Formula  Symmetry  System  Method  Calculated electronic band gap [eV]  experiment
rhombohedral NiAl  R-3m  in the NiPt lattice  DFT-PBE  0.0  unstrained NiAl (CsCl structure, Pm-3m): band gap = 0 eV (metallic, no gap)
orthorhombic Ba2ScTaO6  Amm2  -  DFT (LDA)  1.5  Ba2ScTaO6 (Fm-3m): band gap = 4.66 eV (powder, diffuse reflectance)
rhombohedral GaZnInO4  R3m  -  GW (G0W0 from PBE)  2.9  GaZnInO4 (R-3m): band gap = 3.5 eV (single crystal)
hexagonal Cs3AuTe  P6_3/mmc  at p = 2 GPa  HSE06@PBE  2.0  -
Ruddlesden–Popper Ba3Sn2O7  -  -  DFT (LDA)  1.8  -
cubic Mg3CdO4  Pm-3m  -  DFT (LDA)  1.1  -
monoclinic Cu3In2AlO6  C2/m  under biaxial strain of +3% in the (001) plane, other dimensions fixed  DFT-PBEsol  0.4  -
Ti2MoNbRu4  Pmmm  -  DFT (LDA)  0.0  -
trigonal ScGaAlN3  P3m1  +3.6% shear, axes [1-100] and [11-20]  DFT-HSE06  2.4  -
trigonal Fe2Co7Pt  P3m1  -  DFT-PBE  0.0  -
macedonite (PbTiO3)  -  -  DFT-HSE06  2.9  -
monoclinic AlB7N8  Cm  at p = 1 GPa  HSE06@PBE  3.4  -
AlBNP  P3m1  -  DFT (LDA)  1.2  -
Cs2Li2TeSe3  P3m1  at 0.5 GPa  HSE06@PBE  1.7  -
cubic Ni2MnGe  Fm-3m  in the Ni2MnSn lattice  DFT-PBEsol  0.0  -
Cd2SnZnO4  Pmm2  -0.5% uniaxial strain along [001]  PBE+D3(BJ)  0.9  -